Simulation summary

| Crystal | Symmetry | Case | Theory | Remark | Result | expt. |
|---|---|---|---|---|---|---|
| orthorhombic Hf₄Bi₅Sb₃ | Fmm2, no. 42 | - | HSE12s+SOC | - | mixing enthalpy with respect to P4/nmm HfSb₂ and P4/nmm HfBi₂ 4.560 meV/atom | - |
| tetragonal SrAgGe₃ (100) surface | I4mm, no. 107 | 9.1 Å slab | MS-B86bl | doubtful: it includes the strain energy of another functional's geometry | surface energy 0.5 J/m² | - |
| cubic NbRhNi₄ | F-43m, no. 216 | tantalum at the niobium position (TaNb), 1 out of 4 | DFT (r2SCAN) | - | near-Fermi-level density of states (DOS, window half-width ≈ 0.4 eV) 1.075 states/eV per atom | - |
| tetragonal La₂Au₂Ga (100) surface | P4/mbm, no. 127 | 3.9 Å slab | DFT (r2SCAN) | - | work function Φ 3.5 eV | - |
| trigonal ScZrN | P3m1, no. 156 | oxygen at the nitrogen position (ON), 1 out of 9 | DFT (PBEsol) | - | substitution energy -1.8 eV | - |
| rhombohedral Ta₃Nb₄Co₆ | R-3m, no. 166 | - | DFT (PBEsol) | - | average volume per atom 14 Å^3/atom | - |
| tetragonal ScCrO₄ | I4₁/amd, no. 141 | - | hybrid DFT (HSE06) | doubtful: it includes the strain energy of another functional's geometry | ΔEf -2.5 eV/atom | - |
| orthorhombic Al₅P₂Sb₃ (100) surface | Imm2, no. 44 | 6.2 Å slab | DFT (r2SCAN) | - | E_vac − E_CBM 4.9 eV | - |
| triclinic silver(I) dichromate | P-1, no. 2 | lead at the silver position (PbAg) (5-fold site), 1 out of 8 | DFT (PBEsol) | - | substitution energy -1.7 eV | - |
| hexagonal Mn₃Ge | P6₃/mmc, no. 194 | - | TM | - | near-Fermi-level density of states (DOS, window half-width ≈ 0.4 eV) 1.024 states/eV per atom; spin polarization near the Fermi level 12.94 %; largest atomic spin magnetic moment 1.642 Bohr magnetons | ordered moment 2.5 μB (for Mn, roughly, at 100 K, by neutron diffraction, on a powder) |
| orthorhombic scandium niobate | Pnc2, no. 30 | molybdenum at the niobium position (MoNb), 1 out of 4 | r2SCAN+rVV10 | - | total spin magnetic moment of the cell 1 Bohr magnetons; largest atomic spin magnetic moment 0.557 Bohr magnetons | - |
| rhombohedral La₂SbSe (11-20) surface | R-3m, no. 166 | 8.9 Å slab | DFT (PBEsol) | - | near-Fermi-level density of states (DOS, window half-width ≈ 0.2 eV) 0.523 states/eV per atom | - |